First-principles data

* BaAlSiH (P3m1), +3% biaxial strain in the (10-10) plane: PET-OMAD-S+D3(BJ) (machine-learned potential) volume 20 Å³/atom
* MgIn<sub>2</sub>HfO<sub>6</sub> (P-6m2): MACE-MPA-0 (machine-learned potential) volume 13 Å³/atom
* ZrWNi (Imma), spins ferromagnetic: GGA-PBE volume 16 Å³/atom
* Al<sub>4</sub>N<sub>3</sub>As (P3m1): PBE+D3(BJ) (remark: doubtful: the cell may not be fully relaxed) volume 19 Å³/atom
* Ta2NbN3 (P3), -0.8% uniaxial strain along [11-20]: GGA-PBEsol volume 11 Å³/atom
* RuCo<sub>2</sub>Si<sub>6</sub> (P-3m1), +3% uniaxial strain along [0001]: GGA-PBEsol volume 13 Å³/atom
* ilmenite-type magnesium metastannate (R-3): rev-vdW-DF2 volume 11 Å³/atom
* KBiZr<sub>2</sub>O<sub>6</sub> (C2/m), -0.75% biaxial strain in the (010) plane: MACE-MPA-0 (machine-learned potential) volume 19 Å³/atom
* moissanite-6H (carborundum): r²SCAN volume 10 Å³/atom; vs observed: volume = 10.36 Å³/atom (6-layer polytype, diffraction)
* BeReN<sub>2</sub> (P6<sub>3</sub>/mmc): PET-MAD-S 1.6 (machine-learned potential) volume 8 Å³/atom
* La<sub>2</sub>CoTiO<sub>6</sub> (P4/mmm): CHGNet 0.3.0 (machine-learned potential) volume 12 Å³/atom
* ordered Mg<sub>0.4</sub>Cd<sub>0.2</sub>Zn<sub>0.4</sub>Te (Imm2), +0.75% biaxial strain in the (010) plane: r²SCAN volume 32 Å³/atom
* Li<sub>2</sub>PdIn (F-43m), +0.75% uniaxial strain along [111]: GGA-PBEsol volume 16 Å³/atom
* Hg<sub>2</sub>BiBr (R-3m), at 2 GPa: r²SCAN volume 29 Å³/atom
* ordered In<sub>0.25</sub>Ga<sub>0.75</sub>S (P3m1): LDA volume 22 Å³/atom
* Ti2NbVO8 (C2/m), at 6 GPa: LDA volume 10 Å³/atom
* La3Ir4Fe4B6 (Fmm2): GGA-PBEsol volume 13 Å³/atom
* Y<sub>2</sub>InN<sub>3</sub> (C2/c): MACE-MPA-0+D3(BJ) (machine-learned potential) volume 14 Å³/atom
* Sr<sub>6</sub>Ru<sub>2</sub>ZnO<sub>12</sub> (C2/m), +1.2% biaxial strain in the (001) plane: GGA-PBEsol volume 14 Å³/atom
* SnSi<sub>2</sub> (P6/mmm): PET-OMAD-S (machine-learned potential) volume 19 Å³/atom
* Bi<sub>2</sub>FeGaO<sub>6</sub> (R3): GGA-PBE volume 13 Å³/atom
* CuZnV<sub>2</sub>O<sub>7</sub> (C2): PBE+U volume 14 Å³/atom
* ordered Ta<sub>0.25</sub>Nb<sub>0.75</sub>Se<sub>2</sub> (P2/m): SevenNet-l3i5 (machine-learned potential) volume 22 Å³/atom
* Al<sub>3</sub>NSb<sub>2</sub> (I-4m2): GGA-PBE volume 22 Å³/atom
* boron monophosphide (P-6m2), started as WC type: r²SCAN+rVV10 volume 10 Å³/atom; vs observed: BP (F-43m): volume = 11.77 Å³/atom (diffraction)
* Ca<sub>3</sub>In (Fm-3m): GGA-PBE volume 33 Å³/atom
* Ru11Rh (Amm2), +2.4% biaxial strain in the (010) plane: GFN1-xTB (tight binding) volume 15 Å³/atom
* 2H-CuAlO2 (P63/mmc), at 5 GPa: PBE+D3 volume 10 Å³/atom; vs observed: CuAlO2 (P63/mmc) at ambient pressure: volume = 9.99 Å³/atom (diffraction)
* Tl<sub>2</sub>TiF<sub>6</sub> (P-3m1): r²SCAN volume 16 Å³/atom
* Mo<sub>2</sub>Ti<sub>3</sub>N<sub>5</sub> (I4/mmm): r²SCAN volume 10 Å³/atom
* ordered Mg<sub>0.5</sub>Zn<sub>0.5</sub>O (Cm), +1% biaxial strain in the (010) plane: MACE-MPA-0 (machine-learned potential) volume 12 Å³/atom
* ordered Ge<sub>0.5</sub>Si<sub>0.5</sub>O<sub>2</sub> (P-3m1): rigid-ion Morse (force field) volume 19 Å³/atom